Simulation summary

Task: estimate the r2SCAN+D3(BJ) result for the neutral V_{N} defect (site 4 of 4) in In3Al3B2N8 (Cmm2) (32 atoms per supercell).
Answer: theoretical largest energy gap near the Fermi level 0.785 eV and theoretical energy gap between occupied and unoccupied states 0.496 eV

Q: What does PBEsol give for O substituting for F (next to 4 Rb) in Rb3PdF5 (P4/mbm) (1 in 20)?
A: The theoretical largest energy gap near the Fermi level is 1.343 eV and the theoretical energy gap between occupied and unoccupied states is 0.000 eV.

Q: What does r2SCAN+D4 give for the neutral V_{Rb} defect (7-fold site) in glaserite-type Rb3LuP2O8 (42 atoms per supercell)?
A: The theoretical largest energy gap near the Fermi level is 5.592 eV and the theoretical energy gap between occupied and unoccupied states is 0.000 eV.

Task: estimate the HSEsol result for the Na_{Ca} defect in calcium pyroniobate (Fd-3m) (1 in every 8 substituted).
Answer: theoretical largest energy gap near the Fermi level 2.256 eV, theoretical energy gap between occupied and unoccupied states 1.047 eV, cell spin magnetic moment 1 μ_B and maximum atom-resolved spin moment 0.462 μ_B
Experiment gives undoped Ca2Nb2O7 (phase not stated) a band gap of 4.3 eV (powder).

Task: estimate the HSE06 result for cassiterite (tin dioxide).
Answer: theoretical largest energy gap near the Fermi level 2.797 eV and theoretical energy gap between occupied and unoccupied states 2.797 eV
As measured, SnO2 (P42/mnm) has a band gap of 3.5 eV (rutile).

Q: What does DD-r2SCANH give for the Co_{Ag} defect (site 1 of 2) in BeAg2SiSe4 (I-4) (1 in every 10 substituted)?
A: The theoretical largest energy gap near the Fermi level is 1.077 eV, the theoretical energy gap between occupied and unoccupied states is 0.984 eV, the cell spin magnetic moment is 2 μ_B and the maximum atom-resolved spin moment is 1.943 μ_B.

Q: What does r2SCAN0 give for the neutral V_{O} defect (site 3 of 8) in HfTiSi2O8 (Cm) (36 atoms per supercell) (remark: doubtful)?
A: The theoretical largest energy gap near the Fermi level is 2.520 eV.

Q: What does PBE0 give for SrMoF6 (P312)?
A: The theoretical largest energy gap near the Fermi level is 4.067 eV, the theoretical energy gap between occupied and unoccupied states is 3.089 eV and the maximum atom-resolved spin moment is 1.298 μ_B.

Task: estimate the LDA result for Se substituting for Br (site 1 of 3) in KTl4Br5 (Immm) (1 in 15).
Answer: theoretical largest energy gap near the Fermi level 1.629 eV and theoretical energy gap between occupied and unoccupied states 0.000 eV

Task: estimate the HSE12 result for the Ca_{K} defect in K2RuF2Cl4 (C2/m) (1 in every 8 substituted) (remark: doubtful).
Answer: theoretical largest energy gap near the Fermi level 0.912 eV

Q: What does HSE06 give for Cu3VSe2Te2 (Cmm2)?
A: The theoretical largest energy gap near the Fermi level is 1.269 eV and the theoretical energy gap between occupied and unoccupied states is 1.269 eV.

Task: estimate the r2SCAN+rVV10 result for the neutral V_{N} defect in K2NaAg3C6N6 (P-31m) (36 atoms per supercell).
Answer: theoretical largest energy gap near the Fermi level 1.340 eV and theoretical energy gap between occupied and unoccupied states 1.340 eV

Task: estimate the r2SCANh result for a neutral Se-on-Te antisite in Ge4S2SeTe (R3m) (32-atom cell).
Answer: theoretical largest energy gap near the Fermi level 0.718 eV and theoretical energy gap between occupied and unoccupied states 0.718 eV

Task: estimate the PBEsol result for the C_{Ge} defect in wurtzite-stannite copper zinc germanium sulfide (1 in every 4 substituted).
Answer: theoretical largest energy gap near the Fermi level 0.692 eV and theoretical energy gap between occupied and unoccupied states 0.692 eV
As measured, undoped Cu2ZnGeS4 (orthorhombic, Pmn21) has a band gap of 2.0 eV.

Task: estimate the PBEsol+D3(BJ) result for the Cl_{Te} defect in skippenite (Bi2Se2Te) (R-3m) (Cl doping level: 14.3%).
Answer: theoretical largest energy gap near the Fermi level 0.602 eV and theoretical energy gap between occupied and unoccupied states 0.000 eV
When undoped Bi2Se2Te (alloy, R-3m) is measured, the band gap is 0.25 eV (ARPES at 10-80 K).

Q: What does HSE06 give for the Y_{Ba} defect in Ruddlesden-Popper barium orthostannate (1 in every 10 substituted) (remark: doubtful: a missing or small moment may come from starting with too little spin, or none)?
A: The theoretical largest energy gap near the Fermi level is 3.425 eV and the theoretical energy gap between occupied and unoccupied states is 0.000 eV.